* Ta2WSiC4 (P3m1), +0.75% biaxial strain in the (0001) plane: MS-PBEl near-Fermi-level density of states (DOS, window half-width ≈ 0.2 eV) 0.473 states/eV per atom
* FeCoPd6 intermetallic (P4/mmm, no. 123), (001) in-plane biaxial strain of -1.5%: MS-B86bl near-Fermi-level density of states (DOS, window half-width ≈ 0.2 eV) 0.773 states/eV per atom, spin polarization ratio near the Fermi energy -34.07 %, largest single-site spin moment (m_max) 3.375 μB
* ReTi2SSe5 (Cm, no. 8), fixed Mo2ReSSe5 cell: OFR2 near-Fermi-level density of states (DOS, window half-width ≈ 0.2 eV) 0.745 states/eV per atom
* PdAu2Zn2 intermetallic (R-3m, no. 166): MVS near-Fermi-level density of states (DOS, window half-width ≈ 0.2 eV) 0.222 states/eV per atom
* Co3NiAl2 (Cm): GGA-PBEsol near-Fermi-level density of states (DOS, window half-width ≈ 0.2 eV) 1.105 states/eV per atom, spin polarization ratio near the Fermi energy -37.80 %, largest single-site spin moment (m_max) 1.035 μB
* In4Sb3Se (Pmm2): AM05 near-Fermi-level density of states (DOS, window half-width ≈ 0.2 eV) 0.460 states/eV per atom
* Pt2Al3 intermetallic (P-3m1, no. 164), [0001] axis strained by +2.4%, remaining dimensions unchanged: rMS-RPBEl near-Fermi-level density of states (DOS, window half-width ≈ 0.2 eV) 0.172 states/eV per atom, strain energy per atom 8.493 meV atom⁻¹, uniaxial tensile stress (negative in compression) 6.851 GPa
* Zr3Ti3GaBi2 (P-62m), +1.6% biaxial strain in the (0001) plane: LAK near-Fermi-level density of states (DOS, window half-width ≈ 0.2 eV) 0.312 states/eV per atom
* zinc tungsten nitride (ZnWN2) (P63mc, no. 186), pressure: 5 GPa: mBEEF near-Fermi-level density of states (DOS, window half-width ≈ 0.2 eV) 0.025 states/eV per atom
* Pd2CuSn intermetallic (Fm-3m, no. 225), fixed Ni2CuSn cell: PBEsol+SOC near-Fermi-level density of states (DOS, window half-width ≈ 0.2 eV) 0.330 states/eV per atom, average Fermi velocity 10.12 10⁵ m/s
* AlTe (Fm-3m), on the lattice of InTe: GGA-PBEsol near-Fermi-level density of states (DOS, window half-width ≈ 0.2 eV) 0.527 states/eV per atom, average Fermi velocity 8.549 10⁵ m/s
* iridium silicide (IrSi) (P21/c, no. 14): optB88-vdW near-Fermi-level density of states (DOS, window half-width ≈ 0.2 eV) 0.108 states/eV per atom
* Mn2Ir intermetallic (Fd-3m, no. 227): BEEF-vdW near-Fermi-level density of states (DOS, window half-width ≈ 0.2 eV) 1.226 states/eV per atom, spin polarization ratio near the Fermi energy 48.73 %, largest single-site spin moment (m_max) 1.071 μB
* BaHgZn2 intermetallic (R3m, no. 160), fixed BaMgZn2 cell: r²SCAN near-Fermi-level density of states (DOS, window half-width ≈ 0.2 eV) 0.730 states/eV per atom, average Fermi velocity 4.742 10⁵ m/s
* rhombohedral Cr2Se3 (R-3, no. 148), (0001) in-plane biaxial strain of -2%: optB86b-vdW near-Fermi-level density of states (DOS, window half-width ≈ 0.2 eV) 0.240 states/eV per atom, spin polarization ratio near the Fermi energy 65.62 %, largest single-site spin moment (m_max) 2.981 μB; vs expt.: unstrained Cr2Se3 (R-3): ordered moment 2.6 μB (for Cr, 6.5 K, quoted from the magnetic structure study of Adachi et al.)
* manganese sulfide (MnS2) (P-3m1, no. 164): MVS near-Fermi-level density of states (DOS, window half-width ≈ 0.2 eV) 0.192 states/eV per atom, average Fermi velocity 3.448 10⁵ m/s, spin polarization ratio near the Fermi energy 91.35 %, largest single-site spin moment (m_max) 3.330 μB; vs expt.: MnS2 (pyrite, Pa-3): ordered moment 5 μB (for Mn)
* hafnium vanadium sulfide (Hf2VS6) (R-3, no. 148): rMGGAC near-Fermi-level density of states (DOS, window half-width ≈ 0.2 eV) 0.460 states/eV per atom, spin polarization ratio near the Fermi energy 87.69 %, largest single-site spin moment (m_max) 1.321 μB
* PdRu intermetallic (P-3m1, no. 164): BLYP near-Fermi-level density of states (DOS, window half-width ≈ 0.2 eV) 1.507 states/eV per atom
* CuNi intermetallic (Pmma, no. 51): r2SCAN+SOC near-Fermi-level density of states (DOS, window half-width ≈ 0.2 eV) 1.077 states/eV per atom
* Ni4In2SnSb (Pm): GGA-PBEsol near-Fermi-level density of states (DOS, window half-width ≈ 0.2 eV) 0.457 states/eV per atom
* tantalum selenide (TaSe2) (R-3m, no. 166), (0001) in-plane biaxial strain of -1.6%: OFR2 near-Fermi-level density of states (DOS, window half-width ≈ 0.2 eV) 0.523 states/eV per atom, average Fermi velocity 5.126 10⁵ m/s
* Nb5VCoAu intermetallic (Pmm2, no. 25): r²SCAN near-Fermi-level density of states (DOS, window half-width ≈ 0.2 eV) 1.182 states/eV per atom
* Hf2NbAl intermetallic (Cmcm, no. 63), [001] axis strained by -3%, remaining dimensions unchanged: r²SCAN near-Fermi-level density of states (DOS, window half-width ≈ 0.2 eV) 0.749 states/eV per atom, strain energy per atom 12.31 meV atom⁻¹, uniaxial tensile stress (negative in compression) -6.887 GPa
* lanthanum boride (LaB6) (Pm-3m, no. 221): r²SCAN near-Fermi-level density of states (DOS, window half-width ≈ 0.2 eV) 0.124 states/eV per atom, Hill-averaged shear modulus G_H 138.7 GPa, aggregate Young's modulus Y (VRH) 331.0 GPa, elastic constant C11 493.5 GPa, elastic constant C12 23.46 GPa, elastic constant C44 95.97 GPa; vs expt.: Young's modulus 488 GPa, C11 453 GPa, C12 18 GPa (single crystal, 200 K, ultrasonic), C44 90.1 GPa (single crystal, 300 K, sound velocity)
* Ag2TeS (Cmc21, no. 36): optPBE-vdW near-Fermi-level density of states (DOS, window half-width ≈ 0.2 eV) 0.142 states/eV per atom
* AuCu2Al intermetallic (P4/mmm, no. 123), fixed PdCu2Al cell: r²SCAN near-Fermi-level density of states (DOS, window half-width ≈ 0.2 eV) 0.274 states/eV per atom, average Fermi velocity 11.00 10⁵ m/s, Hill-averaged shear modulus G_H 51.19 GPa, aggregate Young's modulus Y (VRH) 141.5 GPa, elastic constant C11 240.0 GPa, elastic constant C12 220.7 GPa
* Pb4N2HCl (R-3m): r2SCAN+D3(BJ) near-Fermi-level density of states (DOS, window half-width ≈ 0.2 eV) 0.138 states/eV per atom
* yttrium carbide (Y3C) (R-3m, no. 166): WC near-Fermi-level density of states (DOS, window half-width ≈ 0.2 eV) 1.147 states/eV per atom, average Fermi velocity 1.838 10⁵ m/s
* Mg5Y intermetallic (Cmmm, no. 65): r²SCAN near-Fermi-level density of states (DOS, window half-width ≈ 0.2 eV) 0.547 states/eV per atom
* Co (Fm-3m), -3% uniaxial strain along [001], other dimensions held: HISS near-Fermi-level density of states (DOS, window half-width ≈ 0.2 eV) 0.410 states/eV per atom, spin polarization ratio near the Fermi energy -56.88 %, largest single-site spin moment (m_max) 1.934 μB; vs expt.: Co (cubic close-packed (fcc), nanocrystalline, Fm-3m): ordered moment 1.8 μB (film, 21.6 nm, for Co, 300 K, SQUID magnetometry)
* Zr4SnC2Sb (P-6m2), at 6 GPa: HSE near-Fermi-level density of states (DOS, window half-width ≈ 0.2 eV) 0.317 states/eV per atom
* Pd3Au (Cmmm): GGA-PBEsol near-Fermi-level density of states (DOS, window half-width ≈ 0.2 eV) 1.490 states/eV per atom, average Fermi velocity 2.754 10⁵ m/s